Calculated properties

Si3H (P-3m1), sheet, 1 layer by rev-vdW-DF2 -> formation energy from the elements 0.1 eV atom⁻¹
ordered Sn0.5Ge0.5O2 (Pnc2, #30), neutral Vac_Ge, 24-atom supercell by PBEsol+D3(BJ) -> calculated largest spacing between adjacent energy levels near the Fermi level 1.452 eV, calculated HOMO-LUMO gap 0.044 eV
C54 TiSi2 (Fddd) by PBE+rVV10L -> average DOS within approximately ±0.2 eV of the Fermi level 0.372 states/eV per atom
Sr3Ca4La (Im-3m) by PET-OMAD-S (machine-learned potential) -> Voigt–Reuss–Hill shear modulus 13.00 GPa, Young's modulus (Voigt–Reuss–Hill average) 30.81 GPa, maximum zone-centre vibrational frequency of the computational cell 146.7 cm^-1, alloy formation enthalpy from the Pm-3m parent compounds SrCa and CaLa 39.73 meV per atom
graphite (C) (P6_3/mmc, #194), nanosheet, layer count 4 by rev-vdW-DF2 -> work function 4.5 eV; vs measured: C (bilayer graphene on H-terminated SiC, P63/mmc): work function = 4.92 eV (few layers, 2 layers, frequency-modulated Kelvin probe force microscopy)
TiSiC2 (P6_3mc, #186) by HSE06 -> calculated Eg 2.0 eV
MnSe (P63/mmc), (10-10) surface, 6.5 Å film by PBEsol (remark: not the ground state) -> net spin moment 2.0 Bohr magnetons per atom
LiH (Fm-3m), (001) surface, 4.0 Å film by rSCAN -> valence band maximum below the vacuum level 4.3 eV
β-Ag2Te, (0 1 0)-oriented surface, 6.8 Å thick by SevenNet-l3i5 (machine-learned potential) -> surface energy 0.1 J m⁻²
LaAsO4 (I4_1/amd, #141) by MACE-MPA-0 (machine-learned potential) -> Voigt–Reuss–Hill shear modulus 35.60 GPa, Young's modulus (Voigt–Reuss–Hill average) 96.39 GPa, single-crystal elastic constant C11 176.4 GPa, single-crystal elastic constant C12 41.32 GPa, single-crystal elastic constant C13 82.81 GPa, single-crystal elastic constant C33 264.1 GPa
ordered TaAs0.5P0.5 (Imm2, #44) by PBE -> bulk modulus B 191 GPa
ordered Si2.5Ge0.5N4 (R-3m, #166) by PBEsol+D3 (remark: doubtful: it includes the strain energy of another functional's geometry) -> alloy formation enthalpy from the Fd-3m parent compounds Ge3N4 and Si3N4 43.34 meV per atom
Fe5PtNi4 (Pmmm, #47), (1 1 0)-oriented surface, 4.2 Å thick by PBE -> net spin moment 1.8 Bohr magnetons per atom
Ba2YNbO6 (Fm-3m), (110) surface, 6.0 Å film by r²SCAN -> nearest-neighbor distance averaged over all atoms 2.111 Å, vertical distance between the film's topmost and bottommost nuclei 5.133 Å, minimum interatomic distance 1.826 Å
FeNiB2 (Pmn2_1, #31), (1 0 0)-oriented surface, 7.7 Å thick by PBE (remark: doubtful) -> average DOS within approximately ±0.2 eV of the Fermi level 0.511 states/eV per atom
LiNbO3-type LiTaO3, (11-20)-oriented surface, 5.1 Å thick by PBE -> electron affinity 2.4 eV
Ti3VO8 (Cmmm, #65), Bi_Ti (site 1 of 2), 1/6 substitution by PBEsol -> cell parameter a 6.527 Å, b-axis lattice constant 6.656 Å, unit-cell edge length c 6.001 Å, average distance from the impurity site to the 6 nearest atoms 2.249 Å, change in average atomic volume 6.596 %
Ti3Pt3GeSi2 (P-62m, #189) by PET-OMat-S (machine-learned potential) -> bulk modulus B 173 GPa
InGaAlAs3, (10-10)-oriented film, approximately 7 Å thick, indexed in the ordered unit cell, with P on the outermost As sites by HSE03 -> valence band maximum below the vacuum level 5.6 eV
Ga2AlSbAs2 (Imm2, #44), (0 1 0)-oriented surface, 18.8 Å thick by PBE -> nearest-neighbor distance averaged over all atoms 2.521 Å, vertical distance between the film's topmost and bottommost nuclei 17.18 Å, minimum interatomic distance 2.487 Å
CaMgCl4 (C2/m) by PBE+D3(BJ) -> theoretical density 2.296 g/cc, nearest-neighbor distance averaged over all atoms 2.552 Å, mean separation ⟨d⟩ between magnesium and its 6 closest neighbors 2.541 Å, mean separation ⟨d⟩ between calcium and its 6 closest neighbors 2.713 Å
W3MoTe8 (Pmm2), Bi substituting for Te (site 3 of 4), 1 in 16 by vdW-DF-C09 (remark: doubtful: it includes the strain energy of another functional's geometry) -> substitution energy 1.5 eV
CuAu2 (C2/c), (001) surface, 9.1 Å film by LDA -> work function 5.5 eV
Li2TaNbO6 (Amm2, #38), (0 1 0)-oriented surface, 10.0 Å thick by LDA -> electron affinity 5.0 eV
chalcopyrite CuInSe2 by PET-OMat-S (machine-learned potential) -> volume per atom 25 Å^3/atom; vs measured: volume = 24.26 Å³/atom (diffraction)
PbSiGe2 (P3m1), (11-20) surface, 8.3 Å film by PET-OMAD-S (machine-learned potential) -> surface energy 0.7 J m⁻²
Fe3Ni2 (P4/mmm, #123), Co_Ni (site 2 of 2), doped with 25% cobalt by r²SCAN -> average DOS within approximately ±0.4 eV of the Fermi level 0.710 states/eV per atom, spin polarization near EF -60.64 %, cell spin magnetic moment 20.36 Bohr magnetons, largest atomic spin magnetic moment 2.910 Bohr magnetons
ScInO3 (C2/m, #12) by PBE -> average electron effective mass 0.42 m_0
Al2O3 (R3m), (11-20) surface, 7.5 Å film by r²SCAN -> electron affinity 3.0 eV; vs measured: Al2O3 (amorphous): electron affinity = 3 eV
InGa5Te6 (Cm, #8), nanosheet, layer count 2 by LDA -> valence band maximum below the vacuum level 4.9 eV
K2TlLi3I3Br3 (Cm, #8) by PET-MAD-S 1.6 (machine-learned potential) (remark: doubtful: the cell and its end members may not have kept one structure) -> alloy formation enthalpy from the R3m parent compounds TlLiIBr and KLiIBr 0.514 meV per atom
Cd3InGaSnO8 (Cm, #8) by MACE-MPA-0 (machine-learned potential) -> formation energy from the elements -1.5 eV atom⁻¹